DFT results

Hf4NbN4 (I4/m), (001) surface, 4.5 Å film by HSE06 => mean density of states in a window of roughly ±0.2 eV centred on EF 0.465 states/eV per atom
CrWN2 (Cm, #8), indium-for-chromium substitution, site fraction 1/8 by PBEsol => mean density of states in a window of roughly ±0.4 eV centred on EF 0.456 states/eV per atom, spin polarisation of the electronic states near the Fermi level -3.07 %, total spin moment per cell 3.237 Bohr magnetons, maximum spin magnetic moment on a single atom 2.240 Bohr magnetons
Ru3RhPt2 (P3m1, #156), (11-20)-oriented surface, 5.4 Å slab by PBEsol => mean density of states in a window of roughly ±0.2 eV centred on EF 1.653 states/eV per atom
Sn2GeSi4C3 (Cm, #8) by HSE12 => mean density of states in a window of roughly ±0.4 eV centred on EF 0.116 states/eV per atom
Ti4GaC2 (Cmcm, #63), neutral gallium-on-titanium antisite (14-fold site), 42 atoms per supercell by LDA => mean density of states in a window of roughly ±0.4 eV centred on EF 0.534 states/eV per atom
As4O2Se3S (Cm) by HSE06+D3 => hole effective mass mh* harmonically averaged over directions 0.633 m_0
SrInAlTe4, film, in (100) orientation,, ca. 12 Å thick, in the ordered crystal's own setting, outermost Te sites occupied by Se by PBEsol => ionization energy 5.49 eV
KTl2F7 (Cmmm) by HSE06 => ΔEf -2.11 eV per atom
AgF2 (I4/mcm, #140), (1 0 0)-oriented surface, 8.3 Å slab by HISS+SOC => theoretical band gap 1.07 eV; vs experiment: bulk AgF2 (alpha-AgF2, Pbca): band gap 2.2 eV (ceramic, spectroscopic ellipsometry)
MgTa2S4 (Imm2, #44), antimony-for-sulfur substitution (4-fold site), site fraction 1/20 by HSE06 => theoretical largest energy gap near the Fermi level 0.318 eV, theoretical HOMO-LUMO gap 0.000 eV
Ru3Ni (P-6m2, #187), (11-20)-oriented surface, 6.7 Å slab by HISS => theoretical band gap 0.00 eV
TiSe (P-6m2), (11-20) surface, 8.4 Å film by r2SCAN+SOC => work function 3.87 eV
BeHgS2 (I-42d) by PBEsol => theoretical largest energy gap near the Fermi level 1.472 eV, theoretical HOMO-LUMO gap 1.472 eV
SrAg2GaS4 (I-42m, #121), (1 0 0)-oriented surface, 13.5 Å slab by r²SCAN (remark: doubtful: the cells may differ in a second way, such as a distortion that only some of them made, so their differences needn't come from the stated change) => mean density of states in a window of roughly ±0.2 eV centred on EF 0.401 states/eV per atom
Eu2Hf2O7 pyrochlore, fluorine-for-oxygen substitution (next to 4 Eu), site fraction 1/28 by PBEsol => mean density of states in a window of roughly ±0.4 eV centred on EF 0.892 states/eV per atom, spin polarisation of the electronic states near the Fermi level 99.91 %, total spin moment per cell 49 Bohr magnetons, maximum spin magnetic moment on a single atom 6.139 Bohr magnetons
PdRhSe3 (R-3) by r²SCAN => volume 19.8 Å3/atom
Pt2Cu (P3m1), Mn substituting for Cu (next to 3 Cu and 9 Pt), 1 in 12 by r²SCAN => ΔE_sub -1.19 eV
NbMoSi (P-62m, #189), (10-10)-oriented surface, 11.9 Å slab by r2SCAN+SOC => surface energy 2.83 J/m²
L1₂-ordered Pt3Ag, lutetium-for-silver substitution, site fraction 1/8 by PBEsol => mean density of states in a window of roughly ±0.4 eV centred on EF 0.852 states/eV per atom
Zr4NiSn (P4/mcc) by r2SCAN-L => mean density of states in a window of roughly ±0.4 eV centred on EF 1.202 states/eV per atom
LaVO4 (P4/nbm), (100) surface, 5.7 Å film by HSE06 => surface energy 0.37 J/m²
TaCu2Al (P4/mmm, #123), (1 1 0)-oriented surface, 6.1 Å slab by HSE06 (remark: doubtful) => mean density of states in a window of roughly ±0.2 eV centred on EF 0.472 states/eV per atom
GdCrO3 (Pnma), (100) surface, 11.0 Å film by HSE06 (remark: not the ground state) => net magnetization 2.00 Bohr magnetons per atom
Ti2AgCu3 (P3m1, #156) by EAM (force field) => stiffness matrix element C44 33.77 GPa, Voigt-Reuss-Hill Poisson ratio ν_VRH 0.361